PBEsol run on Hf₂Ti₂Cr₃N₇ [R3m], at 3 GPa finished: magnetic moment per atom = 0.43 Bohr magnetons per atom
r²SCAN+rVV10 run on MoP₂ [Cmc2₁], at 6 GPa finished: volume per atom = 14.2 Å³/atom
MS1 run on TlSbF₆ [R3̄] finished: volume per atom = 17.1 Å³/atom
PBEsol run on Sr₂PdAl [R3m] finished: lowest zone-center optical phonon frequency (negative if imaginary) = 68.55 1/cm
rVV10 run on C20H16Cl4Cu4P4 [P-1] finished: volume per atom = 12.6 Å³/atom
PBEsol run on PuRuB₄ [Cmmm] (remark: not the ground state) finished: magnetic moment per atom = 0.75 Bohr magnetons per atom
PBEsol+SOC run on FeNi2Ge [Fm-3m] finished: calculated band gap Eg = 0.00 eV
PBEsol run on Sr₃Ta₂O₃S₄ [P6₃] finished: density of states N(E) averaged over approximately EF ± 0.4 eV = 0.281 states/eV per atom
r2SCAN run on ScPdGa [P-62m] finished: enthalpy of formation = -0.91 eV atom⁻¹
HSE06+D3 run on beta-GaS [P63/mmc], +1.5% uniaxial strain along [11-20] finished: calculated Eg^dir = 2.651 eV, hole conductivity effective mass (directional harmonic mean) = 0.537 m0, E_strained − E_unstrained = 1.618 meV per atom, axial stress under uniaxial loading (tensile positive) = 1.580 GPa [expt.: unstrained GaS (P63/mmc): smallest direct gap = 2.92 eV (modulated reflectance at room temperature)]
HSEsol run on IrNi₅ [P6̄2m], at 16 GPa (remark: doubtful: the cell isn't fully relaxed) finished: calculated band gap Eg = 0.00 eV
SCAN run on C₈H₆S₂ [P2₁/c], -1.5% uniaxial strain along [001] finished: calculated band gap Eg = 2.85 eV